DFT results

GGA-PBEsol predicts that a neutral In vacancy (site 3 of 4) in Au3Ag5In4 [P3m1] (48-atom cell) has a mean density of states in a window of roughly ±0.4 eV centred on EF of 0.292 states/eV per atom.
r²SCAN gives Cd3Pb2Sn3S8 [#25] a volumetric mass density of 5.988 g/cm³, an average nearest-neighbor distance of 2.772 angstrom, a unit cell dimension a of 4.045 angstrom, a b-axis length of 11.50 angstrom, a cell parameter along the c axis of 8.134 angstrom and an average bond length from Pb to its 6 closest atoms of 2.903 angstrom.
GGA-PBEsol gives a (001)-oriented scheelite-type CsTcO4 surface (3.5 Å thick film) an electron affinity of 3.51 eV.
GGA-PBEsol predicts that VNi2Al [#225] has a mean density of states in a window of roughly ±0.2 eV centred on EF of 0.966 states/eV per atom and a ⟨vF⟩ of 2.314 10⁵ m/s.
MACE-MPA-0 (machine-learned potential) predicts that Sc4TaPN4 [Immm] has a S-wave velocity of the polycrystalline material of 4.667 km s⁻¹ and a ΘD (elastic) of 663.6 K.
r²SCAN+D3(BJ)-ATM predicts that a nanosheet of TaMo2S6 [#8] (1-layer slab) has a heat of formation of -1.07 eV atom⁻¹.
HSE gives gallium at the tin position (next to 12 Nb) in Ta2Nb10Sn3As [#47] (1-in-6 replacement) a substitutional energy of 0.21 eV.
Experiment gives ZrAs (P63/mmc) a volume of 20.16 Å³/atom (diffraction). GGA-PBEsol gives ZrAs [Fm-3m] a cell volume per atom of 19.7 Å³ per atom.
PET-MAD-S 1.6 (machine-learned potential) gives a (100)-oriented Zn7Al surface [#139] (7.7 Å thick film) a surface energy γ of 1.06 J m-2.
GGA-PBEsol gives a neutral tellurium self-interstitial in Th7Te12 [#174] (in the tellurium-rich limit, using a cell of 38 atoms) a formation enthalpy of 1.64 eV.
HSE predicts that a nanosheet of MgSnO2 [#25] (1-layer slab) (remark: doubtful) has an ionization potential of 5.00 eV.
r²SCAN+rVV10 gives Y4RhNi [#15] a cell volume per atom of 24.6 Å³ per atom.
DFT-LDA gives cadmium at the gallium position (site 1 of 6) in Ga2NP [#8] (1-in-12 replacement) (remark: doubtful: it includes the strain energy of another functional's geometry) a substitutional energy of 1.55 eV.
GGA-PBEsol gives a (100)-oriented HfIrGe surface [#62] (12.9 Å thick film) a surface energy γ of 2.21 J m-2.
r²SCAN+SOC predicts that SrCaMg4Pt2 [#6] has a mean density of states in a window of roughly ±0.4 eV centred on EF of 0.498 states/eV per atom.
HSE predicts that a (100)-oriented CaLa4N4 surface [#87] (8.2 Å thick film) has a mean density of states in a window of roughly ±0.2 eV centred on EF of 0.288 states/eV per atom.
vdW-DF3-opt1 gives Pd3Au2Al [#65] a heat of formation of -0.46 eV atom⁻¹.
r²SCAN+rVV10 predicts that ruthenium at the cobalt position (9-fold site) in HfCoAl [#157] (1-in-9 replacement) has a mean density of states in a window of roughly ±0.4 eV centred on EF of 0.655 states/eV per atom.
HSE predicts that silver at the magnesium position (next to 6 Mg and 8 Y) in Mg3Y4Ga [#123] (1-in-12 replacement) has a substitutional energy of -0.25 eV.
HSE predicts that a neutral sulfur monovacancy in KMgAgS2 [#13] (supercell of 40 atoms) has a calculated maximum gap around the Fermi energy of 2.375 eV and a calculated E_LUMO − E_HOMO of 2.375 eV.
HISS predicts that a (110)-oriented TiRh4Al5 surface [#123] (4.2 Å thick film) has a calculated energy band gap of 0.00 eV.
r²SCAN+D3(BJ) predicts that a (001)-oriented Y2Nb2C3 surface [#12] (10.9 Å thick film) has a mean density of states in a window of roughly ±0.2 eV centred on EF of 0.411 states/eV per atom.
r²SCAN gives a (010) surface slab of MnIr5 (approximately 11 Å thick, with Rh on the outermost Ir sites) (remark: doubtful) a work function of 4.85 eV.
HSE12 predicts that MgCdS2 [#33] has a calculated energy band gap of 3.66 eV.
r²SCAN predicts that CrIr [#65] has a cell volume per atom of 12.8 Å³ per atom.
r²SCAN-L gives Nb2Rh [#140] (remark: doubtful: it includes the strain energy of another functional's geometry) a heat of formation of -0.24 eV atom⁻¹.
GGA-PBEsol predicts that a neutral O interstitial in Ba5Au2O8 [I4/mmm] (30-atom cell) (remark: doubtful: the moment doesn't fit the electron count, so bands are partly filled on this k-mesh) has a total spin moment ms of the cell of 1.549 μB and a largest single-site spin moment (m_max) of 0.572 μB.
HISS+SOC gives La2OSe2 [#36] an electron band mass of 0.56 m₀.
GGA-PBEsol predicts that carbon at the nitrogen position (5-fold site) in Ca2NbN3 [#36] (16.7% C doping) has a total spin moment ms of the cell of 1 μB and a largest single-site spin moment (m_max) of 0.429 μB.
GGA-PBEsol predicts that ScNbCo2Sb2 [Pmn21] (remark: doubtful) has a harmonic mean of the directional hole effective masses of 1.151 m₀.
HSE gives a (010)-oriented Pd3Te2 surface [#72] (10.9 Å thick film) a mean density of states in a window of roughly ±0.2 eV centred on EF of 0.511 states/eV per atom.
r²SCAN+rVV10 gives KNiAu3C6N6 [#149] a largest single-site spin moment (m_max) of 1.719 μB.